DFT results

r2SCAN meta-GGA run on ScZr4Sn (Cmmm) finished: atomic volume = 22.9 A^3/atom
vdW-DF3-opt1 run on monoclinic SrGeP2O8 (#12) finished: atomic volume = 12.1 A^3/atom; vs experimental value: SrGeP2O8 (C2/c): volume = 12.17 Å³/atom (293 K, diffraction)
SevenNet-l3i5 (machine-learned potential) run on tetragonal FeRh2In (#123), at 12 GPa finished: atomic volume = 14.4 A^3/atom
vdW-DF2 run on tetragonal FeGa2Se4 (#82) finished: atomic volume = 27.0 A^3/atom
DFT (PBEsol) run on orthorhombic InAl4N5 (#44), -2% biaxial strain in the (001) plane finished: atomic volume = 11.1 A^3/atom
MACE-MPA-0 (machine-learned potential) run on monoclinic InAuI2 (#12), +0.5% uniaxial strain along [100] finished: atomic volume = 42.1 A^3/atom
HSE06 hybrid DFT run on monoclinic La3YSc2Se3S3 (#8) finished: atomic volume = 23.1 A^3/atom
r2SCAN meta-GGA run on tetragonal NaLiS (#129) finished: atomic volume = 17.3 A^3/atom
PET-OMAD-S (machine-learned potential) run on monoclinic Ga2Si2O7 (#12) finished: atomic volume = 10.4 A^3/atom
PBE0-1/3 run on orthorhombic Mg2NiO3 (#71), -1.5% uniaxial strain along [100] finished: atomic volume = 9.0 A^3/atom
HSE12 run on Rb4Li2BiSb (Amm2), -1.5% uniaxial strain along [001] finished: atomic volume = 40.3 A^3/atom
r2SCAN meta-GGA run on monoclinic CaMgYWO6 (#8) finished: atomic volume = 12.5 A^3/atom
r2SCAN meta-GGA run on tetragonal HgZnSn2Bi4 (#82) finished: atomic volume = 36.6 A^3/atom
MS-PBEl run on monoclinic Na2AcYS4 (#10), at 3 GPa finished: atomic volume = 23.9 A^3/atom
PBE0-1/3 run on orthorhombic In2O3 (indium(III) oxide) (#60), +1.5% biaxial strain in the (010) plane finished: atomic volume = 12.3 A^3/atom; vs experimental value: unstrained In2O3 (R-3c): volume = 12.61 Å³/atom (diffraction)
DFT (PBEsol) run on AgGaS2 (Cc) (remark: doubtful: it relaxed to a cell whose proportions differ from the given one's by over 8%) finished: atomic volume = 20.9 A^3/atom; vs experimental value: AgGaS2 (I-42d): volume = 21.30 Å³/atom (diffraction)